formula  symmetry  expt.  functional  ΔHf [eV atom⁻¹]
LaBi2O4Cl  P4/mmm  -  r2SCANh  -2.2
Sr2FeSbO6  Fm-3m  -  r2SCAN+rVV10  -2.5
KRh2P2  I4/mmm  -  PBE  -0.8
RbLiMnO2  I-4m2  -  r2SCAN  -1.8
MAB phase Mo2AlB2  -  -  r2SCAN  -0.5
ThPt2Sn2  P21/m  -  r2SCAN  -0.9
kesterite-type Cu2ZnSnS4  -  formation enthalpy -468 kJ/mol (at 298 K, by reaction calorimetry from simple sulphides)  r2SCAN  -0.6
YPt2Sn2  P21/m  -  r2SCAN  -0.8
Cu2MgS2  I-42d  -  HSE06  -0.8
Ca3Cu3ZnGa  Cmc2_1  -  r2SCAN  -0.2
CaBe2N2  I4/mcm  -  r2SCAN  -1.3
Sr2AgO2Br  R-3m  -  r2SCAN+rVV10  -2.2
full-Heusler Fe2TaAl  Fm-3m  -  PBE  -0.5
CuAlF6  R32  -  PBE  -2.4
monazite-type CaSeO4  P2_1/c  CaSeO4 (phase not stated): formation enthalpy -1112.1 kJ/mol (powder, 298 K, solution calorimetry)  r2SCAN  -1.8
SrMn2O4  R-3m  -  r2SCAN+U+rVV10  -2.3
CdIBr  R-3  -  PBE  -0.7
V4W3Os5  P4/mmm  -  r2SCAN  -0.1
MnCuP  P4_2/mmc  -  r2SCAN+rVV10  -0.4
Sr3Co2O6  Immm  -  r2SCAN  -2.3
ScBeCF  R-3m  -  PBEsol  -1.7
KNb3O8  Cmcm  -  r2SCAN+rVV10  -2.9
Ti7C2O3N2  R-3m  -  r2SCAN  -2.0
Tl2CuBeF6  C2/c  -  r2SCAN  -2.4
CoAl(BO3)2  R-3  -  PBE  -2.1
VNi3B4  P6_3/m  -  PBE  -0.3
KVP2S7  C2  -  r2SCAN  -0.8
ilmenite-type LiTaO3  -  LiTaO3 (rhombohedral, R3c): formation enthalpy -1416 kJ/mol, or -2.935 eV/atom (powder, 298 K, oxide melt solution calorimetry with thermochemical cycle)  PBE  -2.7
Cs2NiO3  Cmcm  -  r2SCAN+rVV10  -1.2
NaCuF3  C2/c  -  r2SCAN  -2.3
TaMoCN  Pmm2  -  r2SCAN+rVV10  -0.8
rock-salt CsF  Fm-3m  formation enthalpy -553.5 kJ/mol (cubic, 298 K)  r2SCAN  -2.9